compound & symmetry & experimental value & theory & result \\
\hline
KIn(TeO3)2 & Pnma & volume = 16.01 Å³/atom (298 K, diffraction) & revPBE+D3 & volume 16.2 Å³ per atom \\
wurtzite GaN & P63mc & bulk modulus = 194 GPa (hexagonal, Voigt average of measured single-crystal stiffnesses) & PET-MAD, Reuss's bound at 300 K, on a structure that the potential relaxed and DFT didn't & bulk modulus 183 GPa \\